Calculated properties

Compound & Space group & Case & Functional & Remark & Result & experiment \\
\hline
TmBiTe3 & P21/m & - & r²SCAN+D4 & - & formation energy from the elements -0.93 eV per atom & - \\
MgFeIr & P4/nmm & - & r2SCAN & - & crystallographic density D_x 9.99 g cm⁻³; ΔE vs. competing phases 39 meV per atom; cohesive energy 4.75 eV per atom; density of states at the Fermi level 0.36 per eV per atom & - \\
CdAs4 & P41212 & - & HSE06 & - & theoretical smallest direct gap 0.93 eV; theoretical energy gap including spin-orbit interaction 0.92 eV & - \\
Th3P4-type La3Te4 & - & - & PBEsol & - & bulk modulus 59 GPa & bulk modulus 50 GPa (experimental value quoted in Table 1) \\
Pb3Bi2Po2S4 & R-3m & - & r²SCAN+rVV10 & - & shear modulus of elasticity 24 GPa; elastic modulus 60 GPa & - \\
Sc6ReO12 & R-3 & - & r2SCAN & the magnetic order is undecided & net magnetic moment μ 0.00 μB/atom & - \\
scandium aluminate perovskite & - & - & HSE06 & - & theoretical bandgap energy 6.57 eV & - \\
TcAl4 & Cm & - & r2SCAN & - & crystallographic density D_x 4.53 g cm⁻³; ΔE vs. competing phases -10 meV per atom; cohesive energy 4.53 eV per atom; density of states at the Fermi level 0.36 per eV per atom & TcAl4 (phase not stated): density 4.723 g/cm³ (X-ray) \\
(10-1) AgGe3Te4 surface & Pm & - & the study of adsorption in HSE06 (starting from r²SCAN+rVV10's structures) & on one of two sides that nearly tie & E_ads of CO (HSE06) 0.02 eV & - \\
Ba3WN4 & Pbca & - & r²SCAN+rVV10 & - & theoretical bandgap energy 2.21 eV & - \\
Sr3Rh4Sn4 & I-43m & - & r2SCAN & - & crystallographic density D_x 7.15 g cm⁻³; ΔE vs. competing phases -24 meV per atom; cohesive energy 4.36 eV per atom; density of states at the Fermi level 0.45 per eV per atom & - \\
bismuth titanate & Cc & - & HSE06 & - & net magnetic moment μ 0.00 μB/atom & - \\
La2CoGaO6 & R-3 & - & r²SCAN+rVV10 & - & theoretical bandgap energy 1.52 eV & - \\
wurtzite-stannite Ag2HgSnS4 & - & - & HSE06 & - & theoretical smallest direct gap 1.03 eV; theoretical energy gap including spin-orbit interaction 1.02 eV & band gap 1.32 eV (wurtzite-stannite) \\
Li2BaMg2Si2 & R-3m & - & r²SCAN+rVV10 & - & shear modulus of elasticity 35 GPa; elastic modulus 83 GPa & - \\
Na5Np3O12 & P-62m & - & r2SCAN & - & crystallographic density D_x 6.16 g cm⁻³; ΔE vs. competing phases 33 meV per atom; cohesive energy 5.25 eV per atom; density of states at the Fermi level 0.73 per eV per atom & - \\
Hf2ZrN4 & Pnma & elements: metals & r2SCAN & - & minimum site-exchange energy of two unlike atoms 0.17 eV & - \\
(100) C15 HfFe2 surface & - & - & r2SCAN & - & workfunction 3.85 eV & - \\
hexagonal sodium phosphide & - & - & the study of doping limits (r²SCAN+rVV10, against HSE06's band edges) & - & n-type doping limit below the CBM -0.626 eV & - \\
Ba3Hg3Bi4 & I-43d & - & r²SCAN+rVV10 & - & formation energy from the elements -0.74 eV per atom & - \\
Ni8Ir2Ge & C2/m & - & r2SCAN & - & formation energy from the elements -0.06 eV per atom & - \\
(110) Rb3PSe4 surface & I-43m & - & band alignment in G0W0 (on r²SCAN's bands) & - & E_vac − E_VBM at the G0W0 level 4.70 eV; EA (G0W0, most stable surface) 0.94 eV & - \\
Pt2InSb & P-6m2 & - & r2SCAN & - & formation energy from the elements -0.57 eV per atom & - \\
Hf2NbGe2 & P4/mbm & (221) surface & r2SCAN & - & workfunction 4.08 eV & - \\
Zr3O & R32 & Co_i defect & r2SCAN & - & binding energy of a single interstitial Co atom -1.40 eV; volume change on inserting one Co atom 12.0 Å^3; total magnetic moment of the cell with one extra Co atom relative to the pristine cell 0.00 μB & - \\
AgCdInSe3 & Cm & - & HSE06 & - & theoretical smallest direct gap 0.74 eV; theoretical energy gap including spin-orbit interaction 0.71 eV & - \\
Ti2VC3 & P-3m1 & - & r2SCAN & - & net magnetic moment μ 0.00 μB/atom & - \\
PdV2Se6 & C2/m & - & r²SCAN+rVV10 & - & net magnetic moment μ 0.00 μB/atom & - \\
Zr3AuS & Cmcm & - & r²SCAN+rVV10 & - & crystallographic density D_x 8.36 g cm⁻³; ΔE vs. competing phases 4 meV per atom; cohesive energy 6.00 eV per atom; density of states at the Fermi level 0.86 per eV per atom & - \\
AlSiSe & R-3m & - & HSE06 with spin-orbit coupling & - & E_g,dir − E_g (HSE06+SOC) 0.51 eV; SOC-induced band gap narrowing (HSE06) 0.01 eV & - \\
Cs6MgTe4 & P63mc & - & HSE06 & - & theoretical smallest direct gap 2.45 eV & - \\
(10-13) HoZnIn surface & P63/mmc & - & r2SCAN & - & workfunction 3.64 eV & - \\